DFT results

compound; symmetry; case; theory; calculated band gap [eV]; experimental value
Zr5Ge; P-62m, no. 189; -; r2SCAN+rVV10; 0.00; -
MoCrO6; P4/mmm, no. 123; at 5 GPa; r2SCAN+rVV10; 0.00; -
NiVSi; P63/mmc, no. 194; -; PBEsol+SOC; 0.00; -
MgMnRu2; R-3m; +1.5% biaxial strain in the (0001) plane; r2SCAN; 0.00; -
Au4In; Imma; -; HSE03; 0.00; -
PdSe2F2; P-1; -; LDA; 0.27; -
TlNaKPO4; I-4, no. 82; -; HSE06; 4.91; -
ordered TiSi1.25Ge0.75; Cm, no. 8; -; HSE06; 0.00; -
TiV4C5; R-3m, no. 166; -; r2SCAN+rVV10; 0.00; -
BiSnInCu3; R3, no. 146; -; LDA; 0.00; -
NiYSb; F-43m, no. 216; +1.6% biaxial strain in the (001) plane; PBEsol; 0.19; -
HfFeRhAl; F-43m; -; HSE06; 1.09; -
SnIBr2; C2/m, no. 12; -3% biaxial strain in the (001) plane; evGW0@r2SCAN; 4.39; -
Ag3KRb2Sb2; R-3m, no. 166; +1% biaxial strain in the (10-10) plane; evGW@r2SCAN; 2.10; -
rock-salt strontium oxide; -; +3% biaxial strain in the (110) plane; SCAN; 3.70; unstrained SrO (Fm-3m): band gap 5.7 eV
C2Cl3N; P21/c, no. 14; at 1.5 GPa; rVV10; 3.90; -